DFT results

LaIr3Si2 (space group P6/mmm), -3% biaxial strain in the (0001) plane; r2SCAN; volume 16.1 Å³ per atom
rhombohedral HfZr₃S₈ (space group R3̄m, No. 166); SevenNet-0 (machine-learned potential); volume 20.4 Å³ per atom
cubic CrC (space group Fm3̄m, No. 225); PBE; volume 8.4 Å³ per atom
GaN, (0001) biaxial strain, ε = +1.2%; GFN1-xTB (tight binding); volume 13.2 Å³ per atom; vs measured: unstrained GaN (P63mc): volume 11.52 Å³/atom (diffraction)
orthorhombic Sn₂GeSiO₈ (space group Cmm2, No. 35), (010) biaxial strain, ε = -1.5%; MACE-MPA-0 (machine-learned potential); volume 10.4 Å³ per atom
MgPb4S3Se2 (space group Cm); PET-OMAD-S (machine-learned potential); volume 25.2 Å³ per atom
rhombohedral MoCoNiSi₃ (space group R3m, No. 160), (0001) biaxial strain, ε = -0.8%; PET-OMAD-S (machine-learned potential); volume 13.2 Å³ per atom
TaWCSi (space group R3m); PET-OMAD-S (machine-learned potential) (remark: doubtful: it relaxed to a cell whose proportions differ from the given one's by over 8%); volume 13.2 Å³ per atom
In2AsF (space group P4/nmm); SevenNet-l3i5 (machine-learned potential); volume 23.8 Å³ per atom
monoclinic LaVNbO₆ (space group C2, No. 5); PBE+U; volume 13.4 Å³ per atom
Co3Pt2Ni3 (space group P4mm); PBEsol; volume 11.7 Å³ per atom
tetragonal LiInSe₂ (space group I4/mcm, No. 140); r2SCAN; volume 24.0 Å³ per atom
LaBiAl2O6 (space group R32); MACE-MPA-0+D3(BJ) (machine-learned potential); volume 11.0 Å³ per atom
tetragonal HfZrSi₂O₈ (space group I4̄m2, No. 119); SevenNet-0 (machine-learned potential); volume 11.2 Å³ per atom
Ga4Al2P5As (space group Cm), -1% biaxial strain in the (001) plane; RPBE; volume 21.8 Å³ per atom
tetragonal SrHfO₃ (space group P4/mbm, No. 127); vdW-DF-C09; volume 13.6 Å³ per atom
cubic Tl₂SiF₆ (space group Fm3̄m, No. 225); r2SCAN; volume 16.7 Å³ per atom
hexagonal TaTe₂ (space group P6₃/mmc, No. 194); r2SCAN+rVV10; volume 27.3 Å³ per atom; vs measured: TaTe2 (C2/m): volume 26.32 Å³/atom (diffraction)
monoclinic Sb₂Ga₂P₃As (space group Pm, No. 6); r2SCAN; volume 27.4 Å³ per atom
tetragonal KScNb₂O₆ (space group P4/mmm, No. 123); SevenNet-l3i5 (machine-learned potential); volume 13.2 Å³ per atom
PbZrO3 (space group P4mm); SevenNet-0 (machine-learned potential); volume 15.2 Å³ per atom; vs measured: PbZrO3 (Pbam): volume 14.27 Å³/atom (100 K, diffraction)
α-Fe; PBE; volume 11.5 Å³ per atom; vs measured: volume 11.77 Å³/atom (300 K, diffraction)
trigonal La₃YO₆ (space group P3m1, No. 156), -1% [11̄00] uniaxial strain; PBE; volume 16.0 Å³ per atom
rhombohedral CaSnS₃ (space group R3m, No. 160); PET-OMat-S (machine-learned potential); volume 23.1 Å³ per atom
trigonal GaAlP₂ (space group P3m1, No. 156), +1.5% [112̄0] uniaxial strain; PBE; volume 21.0 Å³ per atom
Na2Bi2Se3S (space group Imm2); LDA; volume 24.4 Å³ per atom
trigonal V₄CN₃ (space group P3m1, No. 156), -0.75% [112̄0] uniaxial strain; PBE; volume 10.9 Å³ per atom
stage-2 LiC₁₂, +1.2% [11̄00] uniaxial strain; PBE+D3(BJ); volume 8.7 Å³ per atom
tetragonal BaYAgCuO₅ (space group P4mm, No. 99), (001) biaxial strain, ε = +1%; PET-OMat-S (machine-learned potential); volume 14.1 Å³ per atom
ZnO; revPBE+D3(BJ); volume 12.2 Å³ per atom; vs measured: volume 11.90 Å³/atom (293 K, diffraction)
ZnGeO2 (space group C2/m), at 4.5 GPa; optB88-vdW; volume 11.8 Å³ per atom
CsZn2Al2 (space group I4/mmm); PET-OMat-S (machine-learned potential); volume 25.7 Å³ per atom